Computed values

Task: estimate the TASK result for Ca2GaAlO5 (space group Ima2).
Answer: calculated band-gap energy 4.58 eV

Q: What does GW (G0W0 from r2SCAN) give for LiSi2As3 (space group Cmc21) (start: r²SCAN)?
A: The calculated band-gap energy is 1.94 eV.

Q: What does hybrid DFT (HSE06) give for Hg3O2 (space group Cc)?
A: The calculated band-gap energy is 1.98 eV.

Q: What does r2SCANh give for Al2Zr5O13 (space group P2/m)?
A: The calculated band-gap energy is 4.76 eV.

Task: estimate the DFT (r2SCAN) result for LiBaMgGaS4 (space group I-4).
Answer: calculated band-gap energy 3.50 eV

Q: What does hybrid DFT (HSE06) give for K4Tl8La4SeS11 (space group Pm)?
A: The calculated band-gap energy is 2.21 eV.

Q: What does hybrid DFT (HSE06) give for Na2CaSiS4 (space group P2_12_12)?
A: The calculated band-gap energy is 4.02 eV.

Q: What does hybrid DFT (HSE06) give for LiBO2 (lithium metaborate) (space group Pbcm)?
A: The calculated band-gap energy is 7.82 eV.
In experiments on LiBO2 (P21/c), the optical gap is 7.56 eV (vacuum-UV transmission cutoff).

Q: What does hybrid DFT (HSE06) give for CsNdO2 (space group P6_3/mmc) (remark: 4f levels left out)?
A: The calculated band-gap energy is 4.25 eV.

Q: What does r2SCAN+rVV10 give for K2LiCoH6 (space group Pnnm)?
A: The calculated band-gap energy is 2.71 eV.

Q: What does hybrid DFT (HSE06) give for AuAlO2 (space group R-3m)?
A: The calculated band-gap energy is 1.74 eV.

Q: What does HSEsol give for Cu2Hg3Ga2S2Cl6 (space group P-1)?
A: The calculated band-gap energy is 2.56 eV.

Task: estimate the hybrid DFT (HSE06) result for TmAgTe2 (space group P3m1) (remark: 4f levels left out).
Answer: calculated band-gap energy 1.72 eV

Task: estimate the hybrid DFT (HSE06) result for ZnBe3Se4 (space group P-43m).
Answer: calculated band-gap energy 3.56 eV

Q: What does DFT (r2SCAN) give for TiTaC2 (space group I4_1/amd)?
A: The calculated band-gap energy is 0.00 eV.

Q: What does DD-r2SCANH with spin-orbit coupling give for GeNbCl5F3 (space group P-1)?
A: The calculated band-gap energy is 4.91 eV.